First-principles data

| Compound | Space group | System | Method | Remark | Result | experimental value |
|---|---|---|---|---|---|---|
| Sr2PdZn | R3m | - | OFR2 | - | volume per atom 32.4 A^3/atom | - |
| SrCu2O2 | I41/amd | - | r²SCAN | - | formation energy from the elements -1.53 eV atom⁻¹ | - |
| Cu2CdSnSeSTe2 | Cm | - | HSE | - | volume per atom 26.7 A^3/atom | - |
| In7N2P4As | R3m | uniaxial [11-20] strain of -2.25% | rVV10 | - | theoretical bandgap 0.00 eV | - |
| ZrTi2GeO8 | I-4 | on the lattice of Hf2ZrGeO8 | PBEsol0 | - | lowest optical phonon frequency at Γ (imaginary shown as negative) 89.96 cm^-1 | - |
| ordered MgSe0.6Te0.4 | R3m | - | HSE | - | electron effective mass m* 0.21 m_e | - |
| Mg2ScWS3O3 | P1 | - | OFR2 | - | volume per atom 15.5 A^3/atom | - |
| Sr4CoCuAg2N2 | I4/mmm | - | GGA-PBEsol | without LO-TO splitting | top zone-centre optical mode 762 cm^-1 | - |
| BaAgP | P-6m2 | - | HSE | - | volume per atom 26.2 A^3/atom | BaAgP (P63/mmc): volume = 25.76 Å³/atom (diffraction) |
| NiSiGe | Pmn21 | keeping the PtSiGe lattice | OFR2 | - | N(E) within ~0.2 eV of E_F 0.474 states/eV per atom | - |
| Al2BiAsTe4 | P2/m | - | PET-OMat-S (machine-learned potential) | - | bulk modulus B_0 45 GPa | - |
| RuIr2 | P-3m1 | - | r²SCAN | - | N(E) within ~0.2 eV of E_F 0.882 states/eV per atom; average band velocity magnitude at E_F 6.612 10⁵ m/s; G_VRH 235.8 GPa; Young's modulus (Voigt–Reuss–Hill average) 582.2 GPa; second-order elastic constant C11 714.9 GPa; second-order elastic constant C12 212.5 GPa | - |